Computed values

Q: What does PET-OMat-S+D3(BJ) (machine-learned potential) give for Sc5AlN6 (P4/mmm)?
A: The volume is 10.8 Å³/atom.

In experiments on NaYbSe2 (R-3m), the volume is 24.67 Å³/atom (298 K, diffraction).
Task: estimate the PET-OMat-S (machine-learned potential) result for NaYbSe2 (P6_3/mmc).
Answer: volume 25.7 Å³/atom

Q: What does r2SCAN give for VRu5 (Cmmm)?
A: The volume is 13.6 Å³/atom.

Q: What does HSE06 give for Ba3PbO5 (P-43m)?
A: The volume is 21.2 Å³/atom.

Q: What does r2SCAN give for MoPd7 (I4/mmm) ((100)-plane biaxial strain: -2.25%)?
A: The volume is 14.6 Å³/atom.

In the lab, CdP2 (Pna21) at ambient pressure shows a volume of 23.07 Å³/atom (diffraction).
Task: estimate the r2SCAN result for orthorhombic CdP2 (3 GPa).
Answer: volume 22.4 Å³/atom

Task: estimate the PET-OMAD-S (machine-learned potential) result for Ag2PbSnO4 (P-6m2) (9 GPa).
Answer: volume 15.2 Å³/atom

Q: What does AM05 give for Ba4Mg3Cd (P4/mmm)?
A: The volume is 38.9 Å³/atom.

Q: What does r2SCAN give for Mn2AuCuN (P4/mmm)?
A: The volume is 12.9 Å³/atom.

Task: estimate the r2SCAN result for Co2Al3 (P-3m1) (-1% biaxial strain in the (11-20) plane).
Answer: volume 13.1 Å³/atom

Task: estimate the PBEsol result for V2TaNbO8 (Cmm2) (FM).
Answer: volume 10.8 Å³/atom

Task: estimate the MACE-MPA-0 (machine-learned potential) result for Li2YSbS4 (I-4m2).
Answer: volume 20.6 Å³/atom

Task: estimate the HISS result for Zr2InN MAX phase.
Answer: volume 17.2 Å³/atom

Task: estimate the HSE06 result for Sr3ZnSb2O9 (P-3m1).
Answer: volume 12.9 Å³/atom

Task: estimate the rev-vdW-DF2 result for ZrSn2S4Se2 (C2/m).
Answer: volume 24.0 Å³/atom

Task: estimate the PET-OMat-S (machine-learned potential) result for La2NiSb (Pnma) (ε_[001] = +1%, uniaxial).
Answer: volume 28.0 Å³/atom

Q: What does PBEsol+U give for AgScSe2 (P3m1)?
A: The volume is 23.0 Å³/atom.

Task: estimate the HSE06 result for PbZn4S3Se2 (R3m).
Answer: volume 23.8 Å³/atom

Q: What does PBEsol give for Sn4CSi3 (Amm2) ((001)-plane biaxial strain: -0.5%)?
A: The volume is 23.9 Å³/atom.

Q: What does rev-vdW-DF2 give for Cu2CrCl6 (R3)?
A: The volume is 21.0 Å³/atom.

Q: What does PBEsol give for TaMoSi2C4 (P3m1) (at 6 GPa)?
A: The volume is 11.4 Å³/atom.

Task: estimate the PBEsol result for Ga3Al4P6As (R3m).
Answer: volume 20.6 Å³/atom

Task: estimate the PBEsol result for Ag2ZnGeSe2Te2 (P1).
Answer: volume 27.2 Å³/atom

Task: estimate the PBEsol result for Hf2RuAl3 (P6_3/mmc) (ε_[11-20] = +1.2%, uniaxial).
Answer: volume 16.6 Å³/atom